DFT results

gray tin (Sn) by PBE → mean atomic volume 36.9 Å^3/atom [lab value: volume 34.19 Å³/atom (diffraction)]
ordered Cd0.2Zn0.8S (I-4m2) by Stillinger-Weber (force field) → mean atomic volume 20.7 Å^3/atom
GaN (P63/mmc) by LDA → mean atomic volume 15.0 Å^3/atom [lab value: GaN (P63mc): volume 11.52 Å³/atom (diffraction)]
ordered W0.5Mo0.5Se2 (P-3m1), (0001)-plane biaxial strain: +4.5% by PET-OMAD-S+D3(BJ) (machine-learned potential) → mean atomic volume 20.0 Å^3/atom
ScInO3 (R3c) by PET-OMAD-S+D3(BJ) (machine-learned potential) → mean atomic volume 12.0 Å^3/atom
KNbS3 (R3m) by PBE → mean atomic volume 24.1 Å^3/atom
BaH2 (Pnma) by PBE → mean atomic volume 18.8 Å^3/atom [lab value: volume 18.54 Å³/atom (diffraction)]
LaN3Sc2 (P-3m1) by PBE → mean atomic volume 13.7 Å^3/atom
Pt4GeSi3 (Pm), -0.5% uniaxial strain along [010] by PET-MAD-S 1.6 (machine-learned potential) → mean atomic volume 15.5 Å^3/atom
CdSiTe2 (P-6m2) by rev-vdW-DF2 → mean atomic volume 32.6 Å^3/atom
tetragonal perovskite BaO3Ti by MACE-MPA-0 (machine-learned potential) → mean atomic volume 13.4 Å^3/atom [lab value: volume 12.86 Å³/atom (diffraction)]
Mg4As2Te (P-6m2) by PET-OMat-S (machine-learned potential) → mean atomic volume 30.4 Å^3/atom
Ge2N4Zr (R3m), ε_[0001] = +1.5%, uniaxial by PET-OMAD-S+D3(BJ) (machine-learned potential) → mean atomic volume 11.2 Å^3/atom
antifluorite Rb2S by PBE+D2 → mean atomic volume 37.9 Å^3/atom [lab value: volume 37.31 Å³/atom (diffraction)]
Co2FeNi (Pmm2) by MACE-MPA-0 (machine-learned potential) → mean atomic volume 11.2 Å^3/atom
bromargyrite (AgBr) by PBEsol → mean atomic volume 22.8 Å^3/atom [lab value: volume 24.04 Å³/atom (diffraction)]
Ge2Si (P3m1), (0001)-plane biaxial strain: +4.5% by Tersoff (force field) → mean atomic volume 23.3 Å^3/atom
HfMoN3Ti (P3m1) by PBEsol → mean atomic volume 10.2 Å^3/atom
CrMn2O6V (P21/m) by PBE+U → mean atomic volume 10.4 Å^3/atom
FeNi3B2 (Fmm2), +2% uniaxial strain along [010] by PET-OMat-S (machine-learned potential) (remark: not the ground state) → mean atomic volume 8.9 Å^3/atom
BaCaNI (Pmm2) by PET-OMAD-S (machine-learned potential) → mean atomic volume 32.7 Å^3/atom
BiInZn6 (R-3m) by PET-MAD-S 1.6 (machine-learned potential) → mean atomic volume 19.2 Å^3/atom
Ag2GeO2 (C2/c) by PBEsol → mean atomic volume 15.0 Å^3/atom
BiS3Sb (C2/m) by PBE+D3(BJ) → mean atomic volume 24.1 Å^3/atom